Simulation summary

We ran r²SCAN on NiFe2 in Fd-3m (remark: doubtful: it includes the strain energy of another functional's geometry) and found that its formation energy is 0.24 eV/atom.
When ReWS2Se2 in P3m1 is calculated with PET-OMat-S (machine-learned potential) (remark: doubtful: it includes the strain energy of another functional's geometry), the formation energy is -0.41 eV/atom.
We ran SevenNet-l3i5 (machine-learned potential) on Al2InSc2N5 in Immm (under 3 GPa) and found that its volume is 10.7 Å³/atom.
We ran GGA-PBEsol on NbCrCN in R3m and found that its mean Fermi velocity is 4.573 10⁵ m/s and its largest spin moment on one atom is 2.337 μB.
We ran LDA on CdPbSe2 in P4mm and found that its density of states within about 0.2 eV of the Fermi level is 0.192 states/eV per atom and its mean Fermi velocity is 4.827 10⁵ m/s.
When MoCr2RuN4 in Pmm2 is calculated with GGA-PBEsol, the density of states within about 0.2 eV of the Fermi level is 0.602 states/eV per atom.
When B2 FeCo is calculated with LDA, the density of states within about 0.2 eV of the Fermi level is 0.933 states/eV per atom, the mean Fermi velocity is 3.114 10⁵ m/s, the spin polarisation near the Fermi level is -65.95 % and the largest spin moment on one atom is 2.530 μB. Experimentally, it has an ordered moment of 2.9 μB (for Fe).
We ran GGA-PBEsol on rock-salt LaAs in Fm-3m (under 1 GPa) (remark: doubtful) and found that its density of states within about 0.2 eV of the Fermi level is 0.121 states/eV per atom.
When Si5Ge3Sn2 in R3m (biaxially strained by +1.5% in the (0001) plane) is calculated with MACE-MPA-0 (machine-learned potential), the volume is 24.4 Å³/atom.
We ran r²SCAN on Pb3SnSe2Te2 in Pm and found that its calculated smallest direct gap is 0.649 eV.
When MnNaSb in P4/nmm (+1% uniaxial strain parallel to [110]) is calculated with GGA-PBEsol, the volume is 23.1 Å³/atom.
We ran LDA on In2PbS2Te2 in R3m and found that its formation energy is -0.22 eV/atom.
We ran r²SCAN on BaCaZr2O6 in P4/mmm and found that its mean electron effective mass is 0.52 m_e.
When NbTaCN in R3m (biaxially strained by +1% in the (10-10) plane) is calculated with GGA-PBEsol, the lattice constant c is 15.53 Å, the density is 11.34 g/cm³, the mean distance to the nearest neighbour is 2.179 Å, the shortest distance from Nb to its first shell of neighbours is 2.166 Å, the longest distance from Nb to its first shell of neighbours is 2.315 Å and the strain normal to the (10-10) plane is -0.666 %.
When a sheet of Sn3SO6 is calculated with GLLB-SC, the hole mass (harmonic mean over directions) is 1.166 m_e.
We ran GGA-PBEsol on GaInS3 in C2/m (+1% (001) biaxial strain, out-of-plane dimension fixed) and found that its energy relative to the unstrained cell is 1.766 meV/atom and its mean in-plane stress, positive in tension is 1.523 GPa.
We ran r²SCAN on NbTaO4 in Cmmm (under 10 GPa) and found that its volume is 11.4 Å³/atom.
We ran LDA on Zr2CN in P4/mmm (-1.5% uniaxial strain along [001]) and found that its volume is 11.9 Å³/atom.
When Ti2CaSrO6 in R3m is calculated with MACE-MPA-0 (machine-learned potential), the formation energy is -3.27 eV/atom.
When Pt2Mo-type Ni2V in Immm (+2% uniaxial strain parallel to [100]) is calculated with PET-OMAD-S (machine-learned potential), the lowest optical phonon at the zone centre (negative if imaginary) is 187.2 cm⁻¹.
We ran GGA-PBEsol on SrYIr4C4 in F222 (at 6 GPa) and found that its volume is 13.7 Å³/atom.
When MgZn2O3 in Imm2 (+5.4% shear strain between [001] and [100]) is calculated with HSE06@PBE, the calculated smallest direct gap is 3.061 eV. In the lab, MgZn2O3 (alloy, P63mc) shows a band gap of 3.99 eV (film, optical transmission).
We ran GGA-PBEsol on CdSnAl4O8 in C2/m and found that its density is 4.990 g/cm³, its mean distance to the nearest neighbour is 1.906 Å, its lattice constant a is 10.31 Å, its lattice constant b is 6.216 Å, its lattice constant c is 5.828 Å and its β of the conventional cell is 123.6 °.
When Si2GeSn in R3m (biaxially strained by -1.5% in the (10-10) plane) is calculated with PET-MAD-S 1.6 (machine-learned potential), the volume is 23.7 Å³/atom.